Simulation summary

compound  space group  case  method  remark  result  lab value
Nb₅SiC₆  P31m, No. 157  -  MACE-MPA-0 (machine-learned potential)  -  formation energy per atom -0.2 eV per atom  -
chalcopyrite ZnGeAs₂  I4̄2d, No. 122  -  PBEsol  -  average volume per atom 22 Å³ per atom  volume = 22.40 Å³/atom (diffraction)
HfTaSe4  -  sheet, -2% uniaxial strain in its plane, at right angles to a shortest lattice vector  PBE  -  electronic density of states near the Fermi level (within about 0.2 eV) 0.372 states/eV per atom; strain-induced change in total energy 3.596 meV atom⁻¹; uniaxial membrane stress (negative in compression) -1.519 N/m  -
HfTi₃NbN₅  R3m, No. 160  -  PBEsol  -  average volume per atom 10 Å³ per atom  -
MnAu  Pm-3m  -  LDA  not the ground state  magnetization M 1.9 μB/atom  -
LaSO  Cmce, No. 64  ε_[100] = +1.5%, uniaxial  PBEsol  -  a 13.36 Å; b-axis lattice constant 5.847 Å; length of lattice vector c 5.843 Å; density 5.443 g/cm3; mean nearest-neighbour distance 2.286 Å; shortest La–X distance (X in the first shell) 2.373 Å  LaSO (Cmce): a = 13.215, b = 5.943, c = 5.938 Å (diffraction, on the paper's own axes)
1T-PtSe₂  P3̄m1, No. 164  -  LDA  -  electronic density of states near the Fermi level (within about 0.2 eV) 0.220 states/eV per atom; average band velocity magnitude at E_F 3.585 10⁵ m/s  -
rocksalt YBi  Fm3̄m, No. 225  -  PBE  -  average volume per atom 32 Å³ per atom  -